When LiTaS₂ (space group #194) (temperature: 300) is calculated with Boltzmann equation in PET-MAD, on a structure that the potential relaxed and DFT didn't, the mean lattice thermal conductivity at 300 K by the Boltzmann equation in a learned potential is 7.05 W/(m K), the lattice thermal conductivity in its best direction at 300 K by the Boltzmann equation in a learned potential is 9.32 W/(m K), the lattice thermal conductivity in its worst direction at 300 K by the Boltzmann equation in a learned potential is 2.50 W/(m K), the ratio of the best direction's lattice thermal conductivity to the worst's at 300 K by the Boltzmann equation in a learned potential is 3.73, the mean lattice thermal conductivity with one isotope of each element at 300 K by the Boltzmann equation in a learned potential is 7.12 W/(m K) and the mean width of the phonons, as a share of their frequency, at 300 K by the Boltzmann equation in a learned potential is 1.8 %.
When LiCu₂VS₄ (space group #111) (temperature: 300) is calculated with Boltzmann equation in PET-MAD, on a structure that the potential relaxed and DFT didn't, the mean lattice thermal conductivity at 300 K by the Boltzmann equation in a learned potential is 8.14 W/(m K), the lattice thermal conductivity in its best direction at 300 K by the Boltzmann equation in a learned potential is 10.27 W/(m K), the lattice thermal conductivity in its worst direction at 300 K by the Boltzmann equation in a learned potential is 3.89 W/(m K), the ratio of the best direction's lattice thermal conductivity to the worst's at 300 K by the Boltzmann equation in a learned potential is 2.64, the mean lattice thermal conductivity with one isotope of each element at 300 K by the Boltzmann equation in a learned potential is 8.21 W/(m K) and the mean width of the phonons, as a share of their frequency, at 300 K by the Boltzmann equation in a learned potential is 2.0 %.
Experimentally, Y2O3 (Ia-3) has a thermal conductivity of 13.4 W/(m K) (single crystal, 298 K). When Y₂O₃ (space group #12) (temperature: 300) is calculated with Boltzmann equation in PET-MAD, on a structure that the potential relaxed and DFT didn't, the mean lattice thermal conductivity at 300 K by the Boltzmann equation in a learned potential is 3.46 W/(m K), the lattice thermal conductivity in its best direction at 300 K by the Boltzmann equation in a learned potential is 3.81 W/(m K), the lattice thermal conductivity in its worst direction at 300 K by the Boltzmann equation in a learned potential is 3.12 W/(m K), the ratio of the best direction's lattice thermal conductivity to the worst's at 300 K by the Boltzmann equation in a learned potential is 1.22, the mean lattice thermal conductivity with one isotope of each element at 300 K by the Boltzmann equation in a learned potential is 3.46 W/(m K) and the mean width of the phonons, as a share of their frequency, at 300 K by the Boltzmann equation in a learned potential is 4.9 %.
When CsKPbSn (space group C2/c) (temperature: 300) is calculated with Boltzmann equation in PET-MAD, on a structure that the potential relaxed and DFT didn't, the mean lattice thermal conductivity at 300 K by the Boltzmann equation in a learned potential is 0.20 W/(m K), the lattice thermal conductivity in its best direction at 300 K by the Boltzmann equation in a learned potential is 0.21 W/(m K), the lattice thermal conductivity in its worst direction at 300 K by the Boltzmann equation in a learned potential is 0.19 W/(m K), the ratio of the best direction's lattice thermal conductivity to the worst's at 300 K by the Boltzmann equation in a learned potential is 1.12, the mean lattice thermal conductivity with one isotope of each element at 300 K by the Boltzmann equation in a learned potential is 0.20 W/(m K) and the mean width of the phonons, as a share of their frequency, at 300 K by the Boltzmann equation in a learned potential is 6.0 %.
When CaIBr (space group #62) (temperature: 300) is calculated with Boltzmann equation in PET-MAD, on a structure that the potential relaxed and DFT didn't, the mean lattice thermal conductivity at 300 K by the Boltzmann equation in a learned potential is 1.04 W/(m K), the lattice thermal conductivity in its best direction at 300 K by the Boltzmann equation in a learned potential is 1.77 W/(m K), the lattice thermal conductivity in its worst direction at 300 K by the Boltzmann equation in a learned potential is 0.54 W/(m K), the ratio of the best direction's lattice thermal conductivity to the worst's at 300 K by the Boltzmann equation in a learned potential is 3.27, the mean lattice thermal conductivity with one isotope of each element at 300 K by the Boltzmann equation in a learned potential is 1.04 W/(m K) and the mean width of the phonons, as a share of their frequency, at 300 K by the Boltzmann equation in a learned potential is 3.0 %.
When K₂SnWO₆ (space group #225) (temperature: 300, grain: 20) is calculated with Boltzmann equation in PET-MAD, on a structure that the potential relaxed and DFT didn't, the mean lattice thermal conductivity at 300 K by the Boltzmann equation in a learned potential is 16.10 W/(m K), the lattice thermal conductivity in its best direction at 300 K by the Boltzmann equation in a learned potential is 16.10 W/(m K), the lattice thermal conductivity in its worst direction at 300 K by the Boltzmann equation in a learned potential is 16.1 W/(m K), the ratio of the best direction's lattice thermal conductivity to the worst's at 300 K by the Boltzmann equation in a learned potential is 1.00, the mean lattice thermal conductivity with one isotope of each element at 300 K by the Boltzmann equation in a learned potential is 16.41 W/(m K) and the mean width of the phonons, as a share of their frequency, at 300 K by the Boltzmann equation in a learned potential is 0.9 %.
When SrGeTeO₆ (space group #149) (temperature: 300) is calculated with Boltzmann equation in PET-MAD (on a structure that the potential relaxed and DFT didn't), the mean lattice thermal conductivity at 300 K by the Boltzmann equation in a learned potential is 9.40 W/(m K), the lattice thermal conductivity in its best direction at 300 K by the Boltzmann equation in a learned potential is 11.30 W/(m K), the lattice thermal conductivity in its worst direction at 300 K by the Boltzmann equation in a learned potential is 5.80 W/(m K), the ratio of the best direction's lattice thermal conductivity to the worst's at 300 K by the Boltzmann equation in a learned potential is 1.95, the mean lattice thermal conductivity with one isotope of each element at 300 K by the Boltzmann equation in a learned potential is 9.60 W/(m K) and the mean width of the phonons, as a share of their frequency, at 300 K by the Boltzmann equation in a learned potential is 1.1 %.
We ran Boltzmann equation in PET-MAD, on a structure that the potential relaxed and DFT didn't on NaSbO3 (space group Pnna) (temperature: 300) and found that its mean lattice thermal conductivity at 300 K by the Boltzmann equation in a learned potential is 5.29 W/(m K), its lattice thermal conductivity in its best direction at 300 K by the Boltzmann equation in a learned potential is 6.57 W/(m K), its lattice thermal conductivity in its worst direction at 300 K by the Boltzmann equation in a learned potential is 4.39 W/(m K), its ratio of the best direction's lattice thermal conductivity to the worst's at 300 K by the Boltzmann equation in a learned potential is 1.50, its mean lattice thermal conductivity with one isotope of each element at 300 K by the Boltzmann equation in a learned potential is 5.30 W/(m K) and its mean width of the phonons, as a share of their frequency, at 300 K by the Boltzmann equation in a learned potential is 2.1 %.
When NaBF4 (Cmcm) is measured, the thermal conductivity is 0.8 W/(m K) (polycrystal, 95% dense, 295 K, laser flash). We ran Boltzmann equation in PET-MAD, on a structure that the potential relaxed and DFT didn't on NaBF4 (space group I41/a) (temperature: 300) and found that its mean lattice thermal conductivity at 300 K by the Boltzmann equation in a learned potential is 0.96 W/(m K), its lattice thermal conductivity in its best direction at 300 K by the Boltzmann equation in a learned potential is 1.07 W/(m K), its lattice thermal conductivity in its worst direction at 300 K by the Boltzmann equation in a learned potential is 0.75 W/(m K), its ratio of the best direction's lattice thermal conductivity to the worst's at 300 K by the Boltzmann equation in a learned potential is 1.43, its mean lattice thermal conductivity with one isotope of each element at 300 K by the Boltzmann equation in a learned potential is 1.00 W/(m K) and its mean width of the phonons, as a share of their frequency, at 300 K by the Boltzmann equation in a learned potential is 7.5 %.
We ran Boltzmann equation in PET-MAD (on a structure that the potential relaxed and DFT didn't) on RbMgScF6 (space group F-43m) (temperature: 300) and found that its mean lattice thermal conductivity at 300 K by the Boltzmann equation in a learned potential is 4.30 W/(m K), its lattice thermal conductivity in its best direction at 300 K by the Boltzmann equation in a learned potential is 4.30 W/(m K), its lattice thermal conductivity in its worst direction at 300 K by the Boltzmann equation in a learned potential is 4.30 W/(m K), its ratio of the best direction's lattice thermal conductivity to the worst's at 300 K by the Boltzmann equation in a learned potential is 1.00, its mean lattice thermal conductivity with one isotope of each element at 300 K by the Boltzmann equation in a learned potential is 4.30 W/(m K) and its mean width of the phonons, as a share of their frequency, at 300 K by the Boltzmann equation in a learned potential is 2.4 %.
When La4OsBr2Cl2 (space group C2/c) (temperature: 300) is calculated with Boltzmann equation in PET-MAD, on a structure that the potential relaxed and DFT didn't, the mean lattice thermal conductivity at 300 K by the Boltzmann equation in a learned potential is 0.52 W/(m K), the lattice thermal conductivity in its best direction at 300 K by the Boltzmann equation in a learned potential is 0.64 W/(m K), the lattice thermal conductivity in its worst direction at 300 K by the Boltzmann equation in a learned potential is 0.45 W/(m K), the ratio of the best direction's lattice thermal conductivity to the worst's at 300 K by the Boltzmann equation in a learned potential is 1.42, the mean lattice thermal conductivity with one isotope of each element at 300 K by the Boltzmann equation in a learned potential is 0.52 W/(m K) and the mean width of the phonons, as a share of their frequency, at 300 K by the Boltzmann equation in a learned potential is 5.7 %.
When K₃InP₂ (space group #72) (temperature: 300) is calculated with Boltzmann equation in PET-MAD, on a structure that the potential relaxed and DFT didn't, the mean lattice thermal conductivity at 300 K by the Boltzmann equation in a learned potential is 0.83 W/(m K), the lattice thermal conductivity in its best direction at 300 K by the Boltzmann equation in a learned potential is 0.97 W/(m K), the lattice thermal conductivity in its worst direction at 300 K by the Boltzmann equation in a learned potential is 0.66 W/(m K), the ratio of the best direction's lattice thermal conductivity to the worst's at 300 K by the Boltzmann equation in a learned potential is 1.48, the mean lattice thermal conductivity with one isotope of each element at 300 K by the Boltzmann equation in a learned potential is 0.83 W/(m K) and the mean width of the phonons, as a share of their frequency, at 300 K by the Boltzmann equation in a learned potential is 5.2 %.
When In2Se5 (space group I4/m) (temperature: 300) is calculated with Boltzmann equation in PET-MAD, on a structure that the potential relaxed and DFT didn't, the mean lattice thermal conductivity at 300 K by the Boltzmann equation in a learned potential is 1.94 W/(m K), the lattice thermal conductivity in its best direction at 300 K by the Boltzmann equation in a learned potential is 2.53 W/(m K), the lattice thermal conductivity in its worst direction at 300 K by the Boltzmann equation in a learned potential is 1.64 W/(m K), the ratio of the best direction's lattice thermal conductivity to the worst's at 300 K by the Boltzmann equation in a learned potential is 1.54, the mean lattice thermal conductivity with one isotope of each element at 300 K by the Boltzmann equation in a learned potential is 1.95 W/(m K) and the mean width of the phonons, as a share of their frequency, at 300 K by the Boltzmann equation in a learned potential is 3.6 %.
When Na2AuP (space group Cmcm) (temperature: 300) is calculated with Boltzmann equation in PET-MAD (on a structure that the potential relaxed and DFT didn't), the mean lattice thermal conductivity at 300 K by the Boltzmann equation in a learned potential is 1.30 W/(m K), the lattice thermal conductivity in its best direction at 300 K by the Boltzmann equation in a learned potential is 1.30 W/(m K), the lattice thermal conductivity in its worst direction at 300 K by the Boltzmann equation in a learned potential is 1.20 W/(m K), the ratio of the best direction's lattice thermal conductivity to the worst's at 300 K by the Boltzmann equation in a learned potential is 1.04, the mean lattice thermal conductivity with one isotope of each element at 300 K by the Boltzmann equation in a learned potential is 1.30 W/(m K) and the mean width of the phonons, as a share of their frequency, at 300 K by the Boltzmann equation in a learned potential is 5.6 %.
We ran Boltzmann equation in PET-MAD, on a structure that the potential relaxed and DFT didn't on CaIn₂Te₄ (space group #125) (temperature: 300) and found that its mean lattice thermal conductivity at 300 K by the Boltzmann equation in a learned potential is 0.67 W/(m K), its lattice thermal conductivity in its best direction at 300 K by the Boltzmann equation in a learned potential is 1.09 W/(m K), its lattice thermal conductivity in its worst direction at 300 K by the Boltzmann equation in a learned potential is 0.47 W/(m K), its ratio of the best direction's lattice thermal conductivity to the worst's at 300 K by the Boltzmann equation in a learned potential is 2.35, its mean lattice thermal conductivity with one isotope of each element at 300 K by the Boltzmann equation in a learned potential is 0.68 W/(m K) and its mean width of the phonons, as a share of their frequency, at 300 K by the Boltzmann equation in a learned potential is 6.1 %.
When ScAlF₆ (space group #149) (temperature: 300) is calculated with Boltzmann equation in PET-MAD (on a structure that the potential relaxed and DFT didn't), the mean lattice thermal conductivity at 300 K by the Boltzmann equation in a learned potential is 10.10 W/(m K), the lattice thermal conductivity in its best direction at 300 K by the Boltzmann equation in a learned potential is 15.00 W/(m K), the lattice thermal conductivity in its worst direction at 300 K by the Boltzmann equation in a learned potential is 7.60 W/(m K), the ratio of the best direction's lattice thermal conductivity to the worst's at 300 K by the Boltzmann equation in a learned potential is 1.96, the mean lattice thermal conductivity with one isotope of each element at 300 K by the Boltzmann equation in a learned potential is 10.10 W/(m K) and the mean width of the phonons, as a share of their frequency, at 300 K by the Boltzmann equation in a learned potential is 1.6 %.
When HgZrV₂O₈ (space group #82) (temperature: 300) is calculated with Boltzmann equation in PET-OMat (on a structure that the potential relaxed and DFT didn't), the mean lattice thermal conductivity at 300 K by the Boltzmann equation in a learned potential is 2.00 W/(m K), the lattice thermal conductivity in its best direction at 300 K by the Boltzmann equation in a learned potential is 2.30 W/(m K), the lattice thermal conductivity in its worst direction at 300 K by the Boltzmann equation in a learned potential is 1.50 W/(m K), the ratio of the best direction's lattice thermal conductivity to the worst's at 300 K by the Boltzmann equation in a learned potential is 1.56, the mean lattice thermal conductivity with one isotope of each element at 300 K by the Boltzmann equation in a learned potential is 2.00 W/(m K) and the mean width of the phonons, as a share of their frequency, at 300 K by the Boltzmann equation in a learned potential is 4.9 %.
When Mn2F5 (space group P-1) (temperature: 300) is calculated with Boltzmann equation in PET-OMat, on a structure that the potential relaxed and DFT didn't (remark: without scattering by spins), the mean lattice thermal conductivity at 300 K by the Boltzmann equation in a learned potential is 2.03 W/(m K), the lattice thermal conductivity in its best direction at 300 K by the Boltzmann equation in a learned potential is 3.21 W/(m K), the lattice thermal conductivity in its worst direction at 300 K by the Boltzmann equation in a learned potential is 1.10 W/(m K), the mean lattice thermal conductivity with one isotope of each element at 300 K by the Boltzmann equation in a learned potential is 2.03 W/(m K), the lattice thermal conductivity along a at 300 K by the Boltzmann equation in a learned potential is 2.63 W/(m K) and the lattice thermal conductivity along b at 300 K by the Boltzmann equation in a learned potential is 2.30 W/(m K).
We ran Boltzmann equation in PET-MAD, on a structure that the potential relaxed and DFT didn't on CaRh2O4 (space group Fd-3m) (temperature: 300, grain: 20) and found that its mean lattice thermal conductivity at 300 K by the Boltzmann equation in a learned potential is 18.01 W/(m K), its lattice thermal conductivity in its best direction at 300 K by the Boltzmann equation in a learned potential is 18.01 W/(m K), its lattice thermal conductivity in its worst direction at 300 K by the Boltzmann equation in a learned potential is 18.01 W/(m K), its ratio of the best direction's lattice thermal conductivity to the worst's at 300 K by the Boltzmann equation in a learned potential is 1.00, its mean lattice thermal conductivity with one isotope of each element at 300 K by the Boltzmann equation in a learned potential is 18.13 W/(m K) and its mean width of the phonons, as a share of their frequency, at 300 K by the Boltzmann equation in a learned potential is 0.7 %.
When Ba₃SnS (space group #62) (temperature: 300) is calculated with Boltzmann equation in PET-MAD, on a structure that the potential relaxed and DFT didn't, the mean lattice thermal conductivity at 300 K by the Boltzmann equation in a learned potential is 0.56 W/(m K), the lattice thermal conductivity in its best direction at 300 K by the Boltzmann equation in a learned potential is 0.58 W/(m K), the lattice thermal conductivity in its worst direction at 300 K by the Boltzmann equation in a learned potential is 0.54 W/(m K), the ratio of the best direction's lattice thermal conductivity to the worst's at 300 K by the Boltzmann equation in a learned potential is 1.09, the mean lattice thermal conductivity with one isotope of each element at 300 K by the Boltzmann equation in a learned potential is 0.56 W/(m K) and the mean width of the phonons, as a share of their frequency, at 300 K by the Boltzmann equation in a learned potential is 3.1 %.
When TlYSe₂ (space group #166) (temperature: 300) is calculated with Boltzmann equation in PET-MAD, on a structure that the potential relaxed and DFT didn't, the mean lattice thermal conductivity at 300 K by the Boltzmann equation in a learned potential is 1.46 W/(m K), the lattice thermal conductivity in its best direction at 300 K by the Boltzmann equation in a learned potential is 1.69 W/(m K), the lattice thermal conductivity in its worst direction at 300 K by the Boltzmann equation in a learned potential is 1.00 W/(m K), the ratio of the best direction's lattice thermal conductivity to the worst's at 300 K by the Boltzmann equation in a learned potential is 1.69, the mean lattice thermal conductivity with one isotope of each element at 300 K by the Boltzmann equation in a learned potential is 1.47 W/(m K) and the mean width of the phonons, as a share of their frequency, at 300 K by the Boltzmann equation in a learned potential is 3.8 %.
When Cs₂CaSnO₄ (space group #62) (temperature: 300) is calculated with Boltzmann equation in PET-MAD, on a structure that the potential relaxed and DFT didn't, the mean lattice thermal conductivity at 300 K by the Boltzmann equation in a learned potential is 0.81 W/(m K), the lattice thermal conductivity in its best direction at 300 K by the Boltzmann equation in a learned potential is 0.85 W/(m K), the lattice thermal conductivity in its worst direction at 300 K by the Boltzmann equation in a learned potential is 0.76 W/(m K), the ratio of the best direction's lattice thermal conductivity to the worst's at 300 K by the Boltzmann equation in a learned potential is 1.12, the mean lattice thermal conductivity with one isotope of each element at 300 K by the Boltzmann equation in a learned potential is 0.82 W/(m K) and the mean width of the phonons, as a share of their frequency, at 300 K by the Boltzmann equation in a learned potential is 5.2 %.
When K₂ZnO₂ (space group #139) (temperature: 300) is calculated with Boltzmann equation in PET-MAD (on a structure that the potential relaxed and DFT didn't), the mean lattice thermal conductivity at 300 K by the Boltzmann equation in a learned potential is 2.60 W/(m K), the lattice thermal conductivity in its best direction at 300 K by the Boltzmann equation in a learned potential is 3.20 W/(m K), the lattice thermal conductivity in its worst direction at 300 K by the Boltzmann equation in a learned potential is 2.30 W/(m K), the ratio of the best direction's lattice thermal conductivity to the worst's at 300 K by the Boltzmann equation in a learned potential is 1.39, the mean lattice thermal conductivity with one isotope of each element at 300 K by the Boltzmann equation in a learned potential is 2.60 W/(m K) and the mean width of the phonons, as a share of their frequency, at 300 K by the Boltzmann equation in a learned potential is 5.3 %.
When LaZnPO (space group #129) (temperature: 300) is calculated with Boltzmann equation in PET-MAD (on a structure that the potential relaxed and DFT didn't), the mean lattice thermal conductivity at 300 K by the Boltzmann equation in a learned potential is 8.10 W/(m K), the lattice thermal conductivity in its best direction at 300 K by the Boltzmann equation in a learned potential is 10.50 W/(m K), the lattice thermal conductivity in its worst direction at 300 K by the Boltzmann equation in a learned potential is 3.30 W/(m K), the ratio of the best direction's lattice thermal conductivity to the worst's at 300 K by the Boltzmann equation in a learned potential is 3.23, the mean lattice thermal conductivity with one isotope of each element at 300 K by the Boltzmann equation in a learned potential is 8.20 W/(m K) and the mean width of the phonons, as a share of their frequency, at 300 K by the Boltzmann equation in a learned potential is 1.8 %.
We ran Boltzmann equation in PET-OMAD, on a structure that the potential relaxed and DFT didn't on MgI2 (space group Pbcn) (temperature: 300) and found that its mean lattice thermal conductivity at 300 K by the Boltzmann equation in a learned potential is 0.99 W/(m K), its lattice thermal conductivity in its best direction at 300 K by the Boltzmann equation in a learned potential is 1.08 W/(m K), its lattice thermal conductivity in its worst direction at 300 K by the Boltzmann equation in a learned potential is 0.86 W/(m K), its ratio of the best direction's lattice thermal conductivity to the worst's at 300 K by the Boltzmann equation in a learned potential is 1.26, its mean lattice thermal conductivity with one isotope of each element at 300 K by the Boltzmann equation in a learned potential is 0.99 W/(m K) and its mean width of the phonons, as a share of their frequency, at 300 K by the Boltzmann equation in a learned potential is 5.9 %.
We ran Boltzmann equation in PET-MAD, on a structure that the potential relaxed and DFT didn't on AcICl2 (space group P21/m) (temperature: 300) and found that its mean lattice thermal conductivity at 300 K by the Boltzmann equation in a learned potential is 1.28 W/(m K), its lattice thermal conductivity in its best direction at 300 K by the Boltzmann equation in a learned potential is 1.93 W/(m K), its lattice thermal conductivity in its worst direction at 300 K by the Boltzmann equation in a learned potential is 0.83 W/(m K), its ratio of the best direction's lattice thermal conductivity to the worst's at 300 K by the Boltzmann equation in a learned potential is 2.33, its mean lattice thermal conductivity with one isotope of each element at 300 K by the Boltzmann equation in a learned potential is 1.29 W/(m K) and its mean width of the phonons, as a share of their frequency, at 300 K by the Boltzmann equation in a learned potential is 2.5 %.
When CuReN₂ (space group #194) (temperature: 300) is calculated with Boltzmann equation in PET-MAD, on a structure that the potential relaxed and DFT didn't, the mean lattice thermal conductivity at 300 K by the Boltzmann equation in a learned potential is 90.60 W/(m K), the lattice thermal conductivity in its best direction at 300 K by the Boltzmann equation in a learned potential is 95.51 W/(m K), the lattice thermal conductivity in its worst direction at 300 K by the Boltzmann equation in a learned potential is 80.78 W/(m K), the ratio of the best direction's lattice thermal conductivity to the worst's at 300 K by the Boltzmann equation in a learned potential is 1.18, the mean lattice thermal conductivity with one isotope of each element at 300 K by the Boltzmann equation in a learned potential is 96.01 W/(m K) and the mean width of the phonons, as a share of their frequency, at 300 K by the Boltzmann equation in a learned potential is 0.5 %.
In experiments on YPO4 (I41/amd), the thermal conductivity is 12.02 W/(m K) (polycrystal, 98% dense, 293 K, from thermal diffusivity and specific heat). When YPO4 (space group Cmcm) (temperature: 300) is calculated with Boltzmann equation in PET-MAD, on a structure that the potential relaxed and DFT didn't, the mean lattice thermal conductivity at 300 K by the Boltzmann equation in a learned potential is 10.24 W/(m K), the lattice thermal conductivity in its best direction at 300 K by the Boltzmann equation in a learned potential is 12.11 W/(m K), the lattice thermal conductivity in its worst direction at 300 K by the Boltzmann equation in a learned potential is 8.63 W/(m K), the ratio of the best direction's lattice thermal conductivity to the worst's at 300 K by the Boltzmann equation in a learned potential is 1.40, the mean lattice thermal conductivity with one isotope of each element at 300 K by the Boltzmann equation in a learned potential is 10.26 W/(m K) and the mean width of the phonons, as a share of their frequency, at 300 K by the Boltzmann equation in a learned potential is 1.3 %.
We ran Boltzmann equation in PET-MAD, on a structure that the potential relaxed and DFT didn't on P₂S (space group #40) (temperature: 300) and found that its mean lattice thermal conductivity at 300 K by the Boltzmann equation in a learned potential is 6.63 W/(m K), its lattice thermal conductivity in its best direction at 300 K by the Boltzmann equation in a learned potential is 10.37 W/(m K), its lattice thermal conductivity in its worst direction at 300 K by the Boltzmann equation in a learned potential is 3.88 W/(m K), its ratio of the best direction's lattice thermal conductivity to the worst's at 300 K by the Boltzmann equation in a learned potential is 2.67, its mean lattice thermal conductivity with one isotope of each element at 300 K by the Boltzmann equation in a learned potential is 6.66 W/(m K) and its mean width of the phonons, as a share of their frequency, at 300 K by the Boltzmann equation in a learned potential is 1.3 %.
When Cs₂BaCdSb₂ (space group #26) (temperature: 300) is calculated with Boltzmann equation in PET-OMat, on a structure that the potential relaxed and DFT didn't, the mean lattice thermal conductivity at 300 K by the Boltzmann equation in a learned potential is 0.33 W/(m K), the lattice thermal conductivity in its best direction at 300 K by the Boltzmann equation in a learned potential is 0.47 W/(m K), the lattice thermal conductivity in its worst direction at 300 K by the Boltzmann equation in a learned potential is 0.19 W/(m K), the ratio of the best direction's lattice thermal conductivity to the worst's at 300 K by the Boltzmann equation in a learned potential is 2.41, the mean lattice thermal conductivity with one isotope of each element at 300 K by the Boltzmann equation in a learned potential is 0.33 W/(m K) and the mean width of the phonons, as a share of their frequency, at 300 K by the Boltzmann equation in a learned potential is 6.7 %.
We ran Boltzmann equation in PET-MAD, on a structure that the potential relaxed and DFT didn't on CsMg₂BiTe (space group #107) (temperature: 300) and found that its mean lattice thermal conductivity at 300 K by the Boltzmann equation in a learned potential is 1.33 W/(m K), its lattice thermal conductivity in its best direction at 300 K by the Boltzmann equation in a learned potential is 1.74 W/(m K), its lattice thermal conductivity in its worst direction at 300 K by the Boltzmann equation in a learned potential is 0.50 W/(m K), its ratio of the best direction's lattice thermal conductivity to the worst's at 300 K by the Boltzmann equation in a learned potential is 3.49, its mean lattice thermal conductivity with one isotope of each element at 300 K by the Boltzmann equation in a learned potential is 1.36 W/(m K) and its mean width of the phonons, as a share of their frequency, at 300 K by the Boltzmann equation in a learned potential is 2.6 %.
When Cs₂S (space group #62) (temperature: 300) is calculated with Boltzmann equation in PET-MAD, on a structure that the potential relaxed and DFT didn't, the mean lattice thermal conductivity at 300 K by the Boltzmann equation in a learned potential is 0.46 W/(m K), the lattice thermal conductivity in its best direction at 300 K by the Boltzmann equation in a learned potential is 0.50 W/(m K), the lattice thermal conductivity in its worst direction at 300 K by the Boltzmann equation in a learned potential is 0.42 W/(m K), the ratio of the best direction's lattice thermal conductivity to the worst's at 300 K by the Boltzmann equation in a learned potential is 1.19, the mean lattice thermal conductivity with one isotope of each element at 300 K by the Boltzmann equation in a learned potential is 0.46 W/(m K) and the mean width of the phonons, as a share of their frequency, at 300 K by the Boltzmann equation in a learned potential is 6.9 %.